AlGa2In2N5 (Imm2, No. 44) by HSE06@PBE -> calculated band gap Eg 2.0 eV
Ga3InN4 (P3m1, No. 156) by GW (G0W0@PBE) -> calculated band gap Eg 1.5 eV; vs observed: In0.25Ga0.75N (alloy, wurtzite, P63mc): band gap 2.71 eV (film, spectroscopic ellipsometry)
BiAlO3 (P4mm) by r2SCAN+rVV10 -> calculated band gap Eg 2.3 eV
O4SiZr (Pmma, No. 51), constrained to the TiSiO4 lattice by LDA -> calculated band gap Eg 4.5 eV; vs observed: unstrained O4SiZr (phase not stated): band gap 6.5 eV (approximate)
GeNbSiTi (Pmmm, No. 47), under 5 GPa pressure by WC -> calculated band gap Eg 0.0 eV
La3NbO7 (Cmcm), +1.2% uniaxial strain along [100] by HSE06@PBE -> calculated band gap Eg 4.8 eV; vs observed: unstrained La3NbO7 (phase not stated): band gap 3.9 eV (powder)
Ge3Si7 (Cm, No. 8), (100)-plane biaxial strain: +2% by PBE0@PBE -> calculated band gap Eg 1.5 eV; vs observed: Si0.70Ge0.30 (alloy, amorphous): optical gap 1.5 eV (film, hydrogenated (a-Si1-xGex:H))
Se5TaV (Cmcm, No. 63), under 6 GPa pressure by rev-vdW-DF2 -> calculated band gap Eg 0.0 eV
HfTa2Nb2N5 (R3m) by PBEsol -> calculated band gap Eg 0.0 eV
AlGaTi2 (Pmmm, No. 47) by LDA -> calculated band gap Eg 0.0 eV
Ga2SSe (P-6m2, No. 187), uniaxial strain ∥ [1-100]: -0.8% by PBE+D3(BJ) -> calculated band gap Eg 1.1 eV
GeSi3Ti2Zr2 (Pm, No. 6) by PW91 -> calculated band gap Eg 0.0 eV
Mg2N2Sr (P4mm, No. 99), -1.5% strain along the [100] axis, no transverse cell relaxation by GW (G0W0@PBE) -> calculated band gap Eg 2.0 eV
YLuO3 (I4/mcm) by HSE06@PBE -> calculated band gap Eg 4.6 eV
ReW (Pm-3m, No. 221), under 16 GPa pressure by LAK -> calculated band gap Eg 0.0 eV
CuFe2O6Sr3 (P4/mmm, No. 123), (001)-plane biaxial strain: +0.8% by PBEsol -> calculated band gap Eg 0.0 eV
Ba2HfPbO6 (P4/mmm), -2.4% uniaxial strain along [001] by PBEsol -> calculated band gap Eg 0.6 eV
InO6Pb2Re (Fm-3m, No. 225) by PBEsol -> calculated band gap Eg 0.0 eV
Al2GaN3 (P3m1, No. 156), uniaxial strain ∥ [0001]: +3% by r2SCAN+D3(BJ) -> calculated band gap Eg 3.4 eV; vs observed: Al2GaN3 (alloy, P63mc): band gap 4.87 eV (film, optical transmittance and reflectance)
IrMoRu5W (Amm2, No. 38) by BLYP -> calculated band gap Eg 0.0 eV
rock-salt AsY by optB88-vdW -> calculated band gap Eg 0.0 eV
GeSi (C2/c, No. 15), under 1.5 GPa pressure by HSE06@PBE -> calculated band gap Eg 1.0 eV; vs observed: Si0.5Ge0.5 (alloy, amorphous): optical gap 1.43 eV (film, hydrogenated a-Si,Ge:H, about 50 at.% Ge, magnetron sputtered, Tauc plot)
LaNbO4 (P-4m2), on the lattice of YNbO4 by HSE06@PBE -> calculated band gap Eg 3.0 eV; vs observed: LaNbO4 (C2/c): optical gap 4.35 eV (from a fit that allows for excitons, at an unstated temperature, by diffuse reflectance, on a powder)
K4P2Zn (R-3m, No. 166), +1% biaxial strain parallel to (0001), zero out-of-plane strain by HSE06@PBE -> calculated band gap Eg 1.6 eV
AuGe2SbTe5 (P3m1, No. 156) by r²SCAN -> calculated band gap Eg 0.0 eV
Mg2TiGeO6 (R3), -3% biaxial strain in the (0001) plane, other dimensions held by LDA -> calculated band gap Eg 3.5 eV
CaF2-type Al2Pt by LAK -> calculated band gap Eg 0.0 eV; vs observed: band gap 0 eV (a metal, no gap)
LaBiAl2O6 (R32), +1% biaxial strain in the (0001) plane by PBE -> calculated band gap Eg 2.6 eV
Mn3Pt (Pm-3m, No. 221) by PBE (remark: not the ground state) -> calculated band gap Eg 0.0 eV; vs observed: band gap 0 eV (cubic L1_2, metallic, no gap)
Cd4Mg3SeTe6 (Cm, No. 8), (001)-plane biaxial strain: +2% by PBEsol -> calculated band gap Eg 1.1 eV
GaInSSe (P3m1, No. 156), (0001)-plane biaxial strain: +3% by PBE+D3(BJ) -> calculated band gap Eg 0.2 eV
O10Ta3V (Amm2, No. 38), (001)-plane biaxial strain: -1.6% by r²SCAN -> calculated band gap Eg 2.4 eV